formula & symmetry & functional & remark & result & experiment \\
\hline
tetragonal CuZn₂GaTe₄ & No. 82 & DFT-HSE06 & - & computed lowest direct bandgap 1.48 eV & - \\
trigonal SrMg₂Br₆ & No. 162 & DFT-HSE06 & - & computed lowest direct bandgap 5.42 eV & - \\
monoclinic Cs₂NdYTe₄ & No. 10 & DFT-HSE06 & 4f levels left out & computed lowest direct bandgap 1.96 eV; computed band gap including spin-orbit coupling 1.67 eV & - \\
cubic CdZn₃S₄ & No. 215 & DFT-HSE06 & - & computed lowest direct bandgap 2.99 eV; computed band gap including spin-orbit coupling 2.97 eV & Cd0.25Zn0.75S (alloy, P63mc): band gap 3.2 eV (film, optical absorption) \\
rhombohedral CsRhGeSe₂S₂ & No. 146 & DFT-HSE06 & - & computed lowest direct bandgap 2.14 eV; computed band gap including spin-orbit coupling 2.01 eV & - \\
tetragonal ThAl₄C₄ & No. 85 & DFT-HSE06 & - & computed lowest direct bandgap 0.78 eV; computed band gap including spin-orbit coupling 0.60 eV & - \\
Na2Ba7Si2S7 & P31m & DFT-HSE06 & - & computed lowest direct bandgap 1.97 eV; computed band gap including spin-orbit coupling 1.97 eV & - \\
cubic Ba₂CeOsO₆ & No. 225 & DFT-HSE06 & - & computed lowest direct bandgap 1.29 eV & - \\
rhombohedral Sn₃Sb₂Te₃ & No. 160 & DFT-HSE06 & - & computed lowest direct bandgap 0.25 eV & - \\
monoclinic SrSnTe₂ & No. 6 & DFT-HSE06 & - & computed lowest direct bandgap 0.99 eV; computed band gap including spin-orbit coupling 0.77 eV & - \\
tetragonal Lu₄ScN₅ & No. 87 & DFT-HSE06 & - & computed lowest direct bandgap 1.63 eV; computed band gap including spin-orbit coupling 0.83 eV & - \\
2H-BaNiO3 & P63/mmc & DFT-HSE06 & - & computed lowest direct bandgap 3.25 eV; computed band gap including spin-orbit coupling 3.24 eV & - \\